MACE-MPA-0+D3(BJ) (machine-learned potential) run on tetragonal GeS2 [P42/nmc], neutral missing Ge atom, sulfur-rich, 24 atoms/cell finished: formation energy = 1.38 eV
BLYP run on Mo [Im-3m] finished: volume = 16.5 Å3/atom; vs experiment: volume = 15.59 Å³/atom (diffraction)
GGA-PBE run on monoclinic SnGe2Si3N8 [Pm], C substitutional on N (site 2 of 8), 12.5% C doping (remark: doubtful) finished: total spin magnetic moment of the cell = 0.208 Bohr magnetons, largest atomic spin magnetic moment = 0.072 Bohr magnetons
rev-vdW-DF2 run on rhombohedral Ge2BiSbTe5 [R3m], As substitutional on Te (site 4 of 5), 5% As doping finished: cell parameter a = 4.226 angstrom, cell parameter along the c axis = 53.82 angstrom, ⟨d⟩ from the doped site to its 3 NNs = 2.774 angstrom, per-atom volume change ΔV/V0 = -1.412 %
GGA-PBEsol run on BaCaW2O8 [I-4], neutral O vacancy (site 1 of 2), 24-atom cell, from the pure elements finished: formation energy = 5.49 eV
GGA-PBEsol run on monoclinic InGa5P6 [Cm] finished: directionally averaged hole effective mass (harmonic mean) = 0.197 m_e, GH = 48.38 GPa, E_VRH = 121.1 GPa
r²SCAN run on trigonal PtSeTe (11-20) [P3m1], 7.8 Å thin film finished: electron work function = 5.11 eV
r2SCAN+D3(BJ) run on ZnSn3O4 [I4mm], Al substituting for Zn, 1 in 4 finished: calculated largest gap near EF = 1.326 eV, calculated gap between the highest occupied and lowest unoccupied levels = 0.000 eV
r²SCAN run on monoclinic CsGeBr2Cl (010) [Cm], 4.0 Å thin film finished: surface energy per unit area = 0.12 J/m²
GGA-PBEsol run on orthorhombic Zn2Al3 (010) [Immm], 14.2 Å thin film finished: surface energy per unit area = 1.02 J/m²
r²SCAN run on calcite-type GaBO3, Ge substitutional on Ga, substituted fraction x = 1/8 finished: total spin magnetic moment of the cell = 1 Bohr magnetons, largest atomic spin magnetic moment = 0.260 Bohr magnetons
vdW-DF-C09 run on rhombohedral GeBi2Te4 [R-3m], two-dimensional crystal, 2-layer slab finished: cleavage energy Ecl = 0.44 J/m²
MACE-MPA-0 (machine-learned potential) run on monoclinic ScInGa2O6 [Cm] finished: bulk modulus B0 = 129 GPa
MACE-MPA-0 (machine-learned potential) run on CoCu4 [C2/m] finished: volume = 11.8 Å3/atom
r²SCAN run on MgSnN2 [R3m], (11-20) surface, 5.1 Å film finished: electron affinity = 4.69 eV
HSE06@PBE run on tetragonal Na2CdSnTe4 [I-42m] finished: calculated energy band gap = 0.85 eV
HSE run on La2TiBiO6 [R3], neutral La vacancy (site 2 of 2), 30-atom cell finished: calculated largest gap near EF = 3.279 eV, calculated gap between the highest occupied and lowest unoccupied levels = 3.279 eV
PET-OMat-S (machine-learned potential) run on rutile VO2 (001), 4.3 Å thin film finished: surface energy per unit area = 1.67 J/m²
GGA-PBE run on monoclinic MnPtS4 [P2/m], two-dimensional crystal, 2-layer slab finished: total magnetic moment per atom = 0.50 μ_B/atom
GGA-PBEsol run on cubic NaLi3TiSe4 [P-43m] finished: volume = 25.5 Å3/atom
GGA-PBEsol run on galena (PbS), (001)-oriented surface, 8.8 Å thin film finished: ionization energy = 4.42 eV; vs experiment: PbS (Fm-3m): ionisation energy = 5 eV (photoemission threshold)
GGA-PBE run on rhombohedral VCr2AlO6 [R3] (remark: not the ground state) finished: volume = 9.7 Å3/atom
GGA-PBEsol run on orthorhombic GdCoNi4 [Cmmm] finished: crystallographic density Dx = 9.484 g/cm^3, mean nearest-neighbor separation = 2.451 angstrom, cell parameter a = 4.885 angstrom, b lattice parameter = 8.278 angstrom, cell parameter along the c axis = 3.905 angstrom, mean interatomic distance between nickel and its 6 nearest neighbouring atoms = 2.405 angstrom
DFT-LDA run on orthorhombic NbWMo2Se8 [Pmm2], As substitutional on Se (site 1 of 4), substituted fraction x = 1/16 finished: density of states N(E) averaged over approximately EF ± 0.4 eV = 0.333 states/eV per atom